DFT results

Q: What does PET-OMat-S (machine-learned potential) give for Ag$_2$Ni$_3$SbO$_8$ (R-3m) (at 12 GPa)?
A: The volume is 11.2 Å^3/atom.

Task: estimate the rev-vdW-DF2 result for Ga$_2$SbBr (P-6m2) (remark: doubtful).
Answer: volume 30.0 Å^3/atom

Task: estimate the PET-OMat-S (machine-learned potential) result for ScIrSi$_3$ (I4mm) (+3% uniaxial strain along [110]).
Answer: volume 16.6 Å^3/atom

Q: What does DFT-PBEsol give for ScYN2 (P4/mmm)?
A: The volume is 12.8 Å^3/atom.

Task: estimate the PET-OMAD-S (machine-learned potential) result for mullite-type Bi$_2$Al$_4$O$_9$ (-1% uniaxial strain along [010]).
Answer: volume 11.9 Å^3/atom
Measurements on unstrained Bi2Al4O9 (Pbam) find a volume of 11.87 Å³/atom (diffraction).

Task: estimate the DFT (r2SCAN) result for HfW$_2$TiO$_8$ (P2/m) (+2.4% biaxial strain in the (001) plane).
Answer: volume 11.6 Å^3/atom

Q: What does DFT (r2SCAN) give for Pb2CuMgO4 (P4/mmm)?
A: The volume is 16.0 Å^3/atom.

Q: What does r²SCAN+D3(BJ) give for In2GaSeS3 (P3m1)?
A: The volume is 24.7 Å^3/atom.

Task: estimate the DFT-PBE result for Hg$_2$SnF$_6$ (P-31m).
Answer: volume 17.7 Å^3/atom

Q: What does PET-OMat-S (machine-learned potential) give for CaTaTe3 (P63/mmc)?
A: The volume is 30.1 Å^3/atom.

Task: estimate the AM05 result for rock salt CaS.
Answer: volume 22.7 Å^3/atom
When it is measured, the volume is 23.03 Å³/atom (diffraction).

Q: What does PET-OMat-S (machine-learned potential) give for InTe (P6$_3$/mmc)?
A: The volume is 31.5 Å^3/atom.
Experiment gives InTe (Fm-3m) a volume of 29.22 Å³/atom (diffraction).